Simulation summary

AgTe3 (Im-3m), (310) slab; r2SCAN+rVV10 (remark: perhaps lowered by a distortion); γ_surf: 0.4 J/m^2
ScAlCTe (P4_1); DFT (r2SCAN); crystal density: 4.17 g/cm3; E_compound − E_competing phases: 378 meV per atom; E_coh: 4.89 eV atom⁻¹
chalcopyrite CuBS2; DFT (r2SCAN); formation energy per atom: -0.5 eV atom⁻¹
germanium disulphide (C2/c); optB86b-vdW; formation energy per atom: -0.3 eV atom⁻¹; vs experiment: GeS2 (phase not stated): formation enthalpy = -125.4 kJ/mol, or -0.4332 eV/atom (298 K)
Na4WO5 (P2_1/c); DFT (r2SCAN); bulk modulus B: 69 GPa
BiMgSe2 (R-3m); r2SCAN+rVV10; a-axis plasma frequency: 5.52 eV; plasma frequency for light polarized along b: 5.52 eV; plasma frequency for light polarized along c: 1.58 eV; ωp (maximum over directions): 5.52 eV
CaMg8Ag4 (I4/mmm); DFT (r2SCAN); bulk modulus B: 53 GPa
CsTlTi4V6O24 (P21); r2SCAN+U; crystal density: 3.62 g/cm3; E_compound − E_competing phases: -5 meV per atom
RbSrBi (Pnma); DFT (r2SCAN); formation energy per atom: -0.9 eV atom⁻¹
MgAgP (F-43m), temperature: 300; hybrid DFT (HSE06); lattice contribution to the thermal conductivity at room temperature, maximum over all directions (Boltzmann transport, HSE06): 3.10 W/m-K; mean lattice contribution to the thermal conductivity at room temperature with all elements monoisotopic (Boltzmann equation, HSE06): 3.13 W/m-K; HSE06 four-phonon scattering fraction for heat-carrying modes at room temperature: 26 %; phonon mean-free-path at a normalised accumulated thermal conductivity of 0.5 at room temperature (Peierls–Boltzmann equation, HSE06): 50.4 nm; κ_lat (a axis, 300 K, HSE06 BTE): 3.10 W/m-K; HSE06-BTE κl ∥ b at room temperature: 3.10 W/m-K
ruthenium ditelluride (P-31m); hybrid DFT (HSE06); calculated bandgap energy: 0.6 eV; vs experiment: RuTe2 (phase not stated): band gap = 0.25 eV
AgIn2AsS2 (Cmc2_1); DFT (r2SCAN); magnetic moment: 0.0 μ_B/atom
Na3AgMgTeO6 (C2); DFT (r2SCAN); magnetic moment: 0.0 μ_B/atom
BPO3 (R3); DFT (r2SCAN); shear modulus: 81 GPa; Young's modulus E: 187 GPa
ordered Hg0.75Cd1.25AsBr (Pmm2); r2SCAN+rVV10; CB to CB+1 separation ΔE at the CBM k-point: 1.06 eV; minimum splitting between the top two valence bands near the VBM: 0.02 eV; hole effective mass in the lightest direction: 0.20 m_0; effective hole mass mh* along the direction of largest mass: 6.48 m_0; depth of the highest opposite-spin valence state below the valence band maximum: 0.00 eV; splitting between the top two valence bands at the VBM: 0.08 eV
TlCu4S3 (P4/mmm); DFT (r2SCAN); minimum plasma energy over polarizations: 1.24 eV; plasma frequency anisotropy ωp,mid/ωp,max along the principal axes: 1; flat-surface solar absorptance: 70 %; visible light transmittance of a film 200 nm thick: 2 %; localized surface plasmon resonance quality factor −ε1/ε2 at 555 nm: 0.00; reflectance (555 nm): 31 %
Po2Te3 (P3_121); r2SCAN+rVV10; volume: 35 A^3/atom
ZnGa3Ge2Te2 (C2), spin-orbit: if heavy; Eliashberg theory (on r2SCAN's linear response, with PBEsol's spin-orbit correction); isotropic Eliashberg Tc: 1.0 K; anisotropic Eliashberg Tc (r2SCAN, with any spin-orbit correction): 1.0 K; electron-phonon coupling strength: 0.53; logarithmic average phonon frequency ω_log in r2SCAN, including any spin-orbit correction: 10.6 meV; r2SCAN electronic specific heat coefficient γ, including any spin-orbit correction: 11.16 mJ/(mol K²); intrinsic London penetration depth from r²SCAN, with any correction for spin-orbit coupling: 85 nm
BiCuOSe (P4/nmm), (102) surface; r2SCAN+rVV10; γ_surf: 0.7 J/m^2
Sb4TeSe5 (P21/m), (20-1) surface; r2SCAN+rVV10; γ_surf: 0.3 J/m^2
BaPd5Sb4 (I-4), element: Ba; r2SCAN, harmonic; RMS displacement of Ba along one axis at 298 K (r2SCAN): 0.157 Å
Cs2CdSnTe4 (C2/c); r2SCAN+rVV10; crystal density: 4.88 g/cm3; E_compound − E_competing phases: 22 meV per atom; E_coh: 2.85 eV atom⁻¹
V4CAs3 (P63/mmc), (10-12) surface; DFT (r2SCAN); γ_surf: 1.6 J/m^2
ZrAlAs (P4/nmm); DFT (r2SCAN); shear modulus: 45 GPa; Young's modulus E: 115 GPa
NaCoMnGeO6 (P312), temperature: 300; DFT (r2SCAN) (remark: without scattering by spins); lattice thermal conductivity along the most conductive direction at room temperature (BTE, r2SCAN): 19.59 W/m-K; r2SCAN-BTE orientationally averaged lattice thermal conductivity at room temperature in the isotopically pure limit: 13.74 W/m-K; κph,a (300 K, r2SCAN BTE): 19.59 W/m-K; b-axis lattice thermal conductivity at room temperature from the Boltzmann transport equation with r2SCAN: 19.59 W/m-K; lattice thermal conductivity along [001] at room temperature obtained by solving the BTE with r2SCAN force constants: 1.41 W/m-K
lithium vanadium disulfide (R3m), temperature: 300; hybrid DFT (HSE06) (remark: without scattering by spins); lattice contribution to the thermal conductivity at room temperature, maximum over all directions (Boltzmann transport, HSE06): 11.14 W/m-K; mean lattice contribution to the thermal conductivity at room temperature with all elements monoisotopic (Boltzmann equation, HSE06): 8.18 W/m-K; κ_lat (a axis, 300 K, HSE06 BTE): 11.14 W/m-K; HSE06-BTE κl ∥ b at room temperature: 11.14 W/m-K; HSE06 κph(300 K) along the crystallographic c axis from the Peierls–Boltzmann equation: 1.98 W/m-K
Ca3VO4 (Pm-3m); r2SCAN+U; max. atomic moment: 2.38 μB; saturation magnetic polarisation Js: 0.00 T; energy by which FM order is favored over the best competing order: -59 meV per magnetic atom
ScMo2B4P (P-6m2), spin-orbit: if heavy; isotropic Eliashberg theory in r2SCAN; isotropic Eliashberg Tc: 7.7 K
α-tin(II) oxide (P4/nmm); DFT (r2SCAN); magnetic moment: 0.0 μ_B/atom
Fe3Rh2Ir3 (P4/mmm), (102) surface; DFT (r2SCAN); workfunction: 4.6 eV
D019 WIr3 (P6_3/mmc); DFT (r2SCAN); volume: 14 A^3/atom; vs experiment: volume = 14.35 Å³/atom (diffraction)
Co3Ge4Si3 (Im-3m); HSE06 with spin-orbit coupling; k-space distance between the Weyl points nearest EF (HSE06): 0.00 Å⁻¹; log₁₀ of the HSE06 free-electron density n (cm⁻³) at room temperature: 19.1